formula  space group  case  expt.  theory  remark  result
Ti2NbN3  I4/mmm  substitutional Mo on the Nb site, 1 out of 5  -  DFT (PBEsol)  -  density of electronic states g(E) within roughly 0.4 eV on either side of the Fermi level 0.426 states/eV per atom
zinc-blende InN  -  (110)-oriented surface, t_film = 7.1 Å  InN (P63mc): electron affinity 5.8 eV (approximate value)  DFT (PBEsol)  -  electron affinity χ 4.7 eV
ordered In1.5Ga0.5AsN  Pm  -  -  PET-MAD-S 1.6 (machine-learned potential)  -  E_form -0.2 eV atom⁻¹
α-Bi2O3  P21/c  -  band gap 2.9 eV  HSE06@PBE  -  calculated energy gap 3.1 eV
NiAs-type BiNi  -  (10-10)-oriented surface, t_film = 7.1 Å  -  DFT (PBE)  -  work function φ 4.3 eV
In2Ga3ScN6  Pm  -  -  DFT (PBE)  -  cell parameter a 5.859 angstrom; b 3.374 angstrom; unit-cell parameter c 8.300 angstrom; volumetric mass density 5.746 g/cm3; mean nearest-neighbor separation 2.020 angstrom; mean bond length at the Sc site for 4-fold coordination 2.097 angstrom
NbWMo2S8  P1  substitutional Bi on the S site (site 6 of 8), 1 out of 16  -  DFT (PBEsol)  doubtful: the average over energy may be far from the value at the Fermi level itself, and can even change the other way  density of electronic states g(E) within roughly 0.4 eV on either side of the Fermi level 0.249 states/eV per atom
W2Mo  -  (001)-oriented film, ≈14 Å thick, W → Ta substitution at the outermost W sites  -  DFT (PBEsol)  -  work function φ 4.2 eV
Au2TlGa3  Fmm2  -  -  DFT (PBE)  -  E_form -0.1 eV atom⁻¹
B2 PtAl  Pm-3m  (110)-oriented surface, t_film = 10.9 Å  -  WC  doubtful: it includes the strain energy of another functional's geometry  surface energy γ 1.2 J m⁻²
SnPtS2Se2  P3m1  substitutional vanadium on the Sn site, 1 out of 4  -  DFT (PBE)  doubtful: the moment doesn't fit the electron count, so bands are partly filled on this k-mesh  net spin magnetisation per cell 0.664 μB; maximum local spin moment 0.888 μB
ThSi2-type BaGe2  I41/amd  (110)-oriented surface, t_film = 6.7 Å  -  PW91  -  work function φ 3.2 eV
W3SiGe5  Fmm2  (010)-oriented surface, t_film = 7.1 Å  -  DFT (PBE)  -  work function φ 4.4 eV
B1 ScN  -  -  volume 10.94 Å³/atom (diffraction)  DFT (r2SCAN)  -  mean atomic volume 11 Å³ per atom
hexagonal CdTe  -  neutral Cd-site vacancy, supercell size: 36 atoms  CdTe (wurtzite, P63mc): band gap 1.53 eV (nanostructure, micro-photoluminescence)  DFT (PBE)  -  calculated widest gap in the density of states around EF 0.949 eV; calculated electronic gap between occupied and empty levels 0.000 eV
BaCd2SbBi  P3m1  -  -  DFT (PBE)  -  cell parameter a 4.933 angstrom; unit-cell parameter c 8.220 angstrom; volumetric mass density 6.642 g/cm3; mean nearest-neighbor separation 3.094 angstrom; shortest interatomic distance 2.969 angstrom
ordered SrHf0.5Zr0.5O3  I4/m  (100)-oriented surface, t_film = 8.6 Å  -  DFT (PBEsol)  -  ionization potential 5.9 eV
3R-WS2  -  -  optical gap 2.07 eV (3R)  PBE0@PBE  -  calculated energy gap 2.0 eV
Mg7ZnO8  Cmmm  neutral Mg vacancy (site 3 of 3), 32-atom cell  -  DFT (LDA)  -  mean outward relaxation of the nearest neighbours around the defect 0.141 angstrom; maximum atomic displacement in the host lattice 0.204 angstrom
Na2PdC2  P-3m1  (11-20)-oriented surface, t_film = 4.5 Å  -  HSE06@PBE  -  electron affinity χ 1.8 eV
HfSSe  P3m1  free-standing 2D crystal, 1L  -  PET-OMAD-S+D3(BJ) (machine-learned potential)  -  E_form -1.4 eV atom⁻¹
AlBAs2  R3m  substitutional Si on the As site (next to 1 B), 1 out of 14  -  DFT (LDA)  -  cell parameter a 3.618 angstrom; unit-cell parameter c 18.61 angstrom; average distance from the impurity site to its closest neighbour 1.986 angstrom; ΔV_atom/V_atom -0.841 %
Pt5NiSi3  Amm2  (010)-oriented surface, t_film = 22.5 Å  -  DFT (PBEsol)  -  mean nearest-neighbor separation 2.384 angstrom; extent of the slab's atomic coordinates along the surface normal 20.89 angstrom; shortest interatomic distance 2.295 angstrom
Al  Fm-3m  -  -  DFT (PBEsol)  -  density of electronic states g(E) within roughly 0.4 eV on either side of the Fermi level 0.391 states/eV per atom